{"compound": "InSeBr", "space_group": "P3m1", "method": "TASK", "calculated band gap [eV]": 2.8}
{"compound": "Cd₂HgSSe₂", "space_group": "P3̄m1", "method": "HSE12s", "calculated band gap [eV]": 0.0}
{"compound": "C₄H₁₂F₄O₂Se₂Sn₂", "space_group": "P1̄", "system": "at 8 GPa", "method": "B1WC", "calculated band gap [eV]": 4.5}
{"compound": "α-Na₂UO₄", "system": "+3% shear strain between [010] and [100]", "method": "r2SCAN+D4", "calculated band gap [eV]": 2.1}
{"compound": "CTe₂", "space_group": "P4₂/mnm", "method": "DFT (PBEsol)", "calculated band gap [eV]": 1.0}
{"compound": "Sr₃RuFe₂Se₉", "space_group": "P3̄m1", "method": "HSE06 hybrid DFT", "remark": "doubtful", "calculated band gap [eV]": 0.0}
{"compound": "rock-salt TiC", "space_group": "Fm-3m", "system": "+0.5% uniaxial strain along [110]", "method": "r2SCAN meta-GGA", "calculated band gap [eV]": 0.0}
{"compound": "WMo₃Se₃Te₅", "space_group": "P3m1", "system": "+3% biaxial strain in the (0001) plane", "method": "rev-vdW-DF2", "calculated band gap [eV]": 0.0}
{"compound": "Pd₆AgAl₂", "space_group": "Fmmm", "system": "on the lattice of Pd6CuAl2", "method": "DFT (PBEsol)", "calculated band gap [eV]": 0.0}
{"compound": "UCoGa₅", "space_group": "P4/mmm", "system": "+0.5% biaxial strain in the (001) plane", "lab value": "unstrained UCoGa5 (P4/mmm): band gap 0 eV (a metal, no gap)", "method": "r2SCAN meta-GGA", "calculated band gap [eV]": 0.0}
{"compound": "CuS", "space_group": "C2/c", "method": "PBEsol+DMFT", "calculated band gap [eV]": 0.0}
{"compound": "MgGa₂HfO₆", "space_group": "R3", "system": "+3% uniaxial strain along [0001]", "method": "DD-r2SCANH", "calculated band gap [eV]": 6.2}
{"compound": "Nb₅Pt₂", "space_group": "I4/mmm", "method": "rMS-RPBEl", "calculated band gap [eV]": 0.0}
{"compound": "C₂₂H₁₂S₄", "space_group": "P1̄", "system": "at 2 GPa", "method": "MS0", "calculated band gap [eV]": 1.8}
{"compound": "InAl₃As₃P", "space_group": "Amm2", "system": "+4.5% shear strain between [100] and [001]", "method": "PBE0", "calculated band gap [eV]": 2.4}
{"compound": "TiNbN₂", "space_group": "R3̄m", "method": "DFT (PBEsol)", "calculated band gap [eV]": 0.0}
{"compound": "LuAuSnS₃", "space_group": "Cmcm", "method": "r2SCAN meta-GGA", "calculated band gap [eV]": 1.0}
{"compound": "TaNbNiAl", "space_group": "F-43m", "method": "DFT (PBEsol)", "calculated band gap [eV]": 0.0}
{"compound": "Zr₃NbMg₂C₂", "space_group": "P3̄m1", "system": "P3m1 order with 0% unlike pairs", "method": "r2SCAN+SOC", "calculated band gap [eV]": 0.0}
{"compound": "hexagonal BaF₂", "system": "at 16 GPa", "lab value": "BaF2 (Fm-3m) at ambient pressure: band gap 10.6 eV", "method": "HSE06 hybrid DFT", "calculated band gap [eV]": 7.8}
{"compound": "In₂GaPAs₂", "space_group": "Imm2", "method": "DFT-LDA", "calculated band gap [eV]": 0.0}
{"compound": "Sr₂Pb₄O₄BrCl₃", "space_group": "P1", "system": "-3% biaxial strain in the (001) plane", "method": "GW (G0W0 from r2SCAN)", "calculated band gap [eV]": 3.2}
{"compound": "Sn3PdNi12", "space_group": "P4/mmm", "method": "DFT (PBEsol)", "calculated band gap [eV]": 0.0}
{"compound": "Y₃ScO₆", "space_group": "R3̄", "method": "DFT (PBEsol)", "calculated band gap [eV]": 4.6}
{"compound": "Cu₃InSn₃Bi", "space_group": "Pmm2", "system": "on the lattice of Au3InSn3Bi", "method": "DFT (PBEsol)", "calculated band gap [eV]": 0.0}
{"compound": "PbMn2F6", "space_group": "P-31m", "method": "DFT-LDA", "calculated band gap [eV]": 1.6}
{"compound": "alpha-PbO2-type SnO₂", "space_group": "Pbcn", "lab value": "SnO2 (Pbcn): band gap 3.74 eV (film, optical transmission)", "method": "HSE06 hybrid DFT", "calculated band gap [eV]": 3.1}
{"compound": "Ni₂CoAl₃", "space_group": "P4/mmm", "method": "HSE06 hybrid DFT", "calculated band gap [eV]": 0.0}
{"compound": "ZrNbFe2P2", "space_group": "Pmn21", "system": "+4.5% shear strain between [001] and [010]", "method": "r2SCAN meta-GGA", "calculated band gap [eV]": 0.0}
{"compound": "CuInSn2O6", "space_group": "R3", "system": "+2% uniaxial strain along [11-20], other dimensions held", "method": "DFT (PBEsol)", "calculated band gap [eV]": 0.0}
{"compound": "Ba₃HfZr₂Sb₆", "space_group": "C2/m", "method": "BEEF-vdW", "calculated band gap [eV]": 0.0}
{"compound": "YBrClI", "space_group": "P-1", "system": "-1% uniaxial strain along [010]", "method": "r2SCAN+rVV10", "calculated band gap [eV]": 2.9}